Calculated properties

At the GGA-PBE level, Cs₂RhCl₃I₃ in R3m, rhombohedral (remark: doubtful) shows a cell volume per atom of 39.1 Å³/atom.
At the DFT-LDA level, LiV₂O₄ (lithium vanadium oxide) in Fd3̄m, cubic (-1.5% [001] uniaxial strain) shows a magnetization M of 0.31 μB/atom.
According to GGA-PBE, Hf₂TiMoSi₂ (hafnium titanium molybdenum silicide) in P2₁/m, monoclinic has a heat of formation of -0.72 eV atom⁻¹.
According to GGA-PBE, Sn₂SSe in R3̄m, rhombohedral (under biaxial strain of -3% in the (101̄0) plane) has a cell volume per atom of 25.5 Å³/atom.
In the lab, ZnS (F-43m) shows a band gap of 3.6 eV (sphalerite, at Γ). At the PBE0 level, zinc blende ZnS in F4̄3m, cubic shows a calculated band-gap energy of 4.14 eV.
In the lab, unstrained TlI (Cmcm) shows a band gap of 2.79 eV. According to HSE06@PBE, TlI (thallium iodide) in Fm3̄m, cubic (under biaxial strain of +1% in the (001) plane) has a calculated band-gap energy of 2.78 eV.
According to r²SCAN, pyrite-type PtP₂ has a conduction-band effective mass of 0.23 m0.
According to GGA-PBE, Zn3Al2Ge3N8 in Cmm2 (+2.25% biaxial strain in the (001) plane) has an electronic density of states near the Fermi level (within about 0.4 eV) of 0.020 states/eV per atom.
At the r²SCAN level, SnPb₂CGe₂ in I4̄m2, tetragonal shows an electronic density of states near the Fermi level (within about 0.2 eV) of 0.231 states/eV per atom.
At the PBE+D3(BJ) level, 1T-HfS2 in P-3m1 (-1.5% biaxial strain in the (0001) plane) shows a cell volume per atom of 21.0 Å³/atom.
At the GGA-PBEsol level, Pd2Ge in P63/mmc (at 10 GPa) shows a cell volume per atom of 13.9 Å³/atom.
When FeCo2Ge (Fm-3m) at ambient pressure is measured, the saturation moment per atom is 1.498 μB (polycrystal, saturation magnetization). At the DFT-LDA level, L21 FeCo₂Ge (pressure: 10 GPa) shows a magnetization M of 1.28 μB/atom.